When the (010) surface plane of AlFe₂Mn₂B₄ [Immm] is calculated with PBEsol, the work function is 4.22 eV.
Experimentally, FeLiPO4 (Pnma) has a saturation moment per atom of 0.6286 μB (orthorhombic olivine, single crystal, in a saturating field, 5 K, pulsed-field magnetization). We ran r2SCAN+U on FeLiPO₄ [Pnma] and found that its magnetic moment is 0.00 μB/atom.